Calculated properties

With DFT-r2SCAN, we obtain for zirconium(IV) nitride in Pnma, #62 a G-modulus of 97 GPa and a modulus of elasticity of 250 GPa. In the lab, Zr3N4 (Pnma) shows a Young's modulus of 171.5 GPa (film, mean of five paired hardness and modulus readings).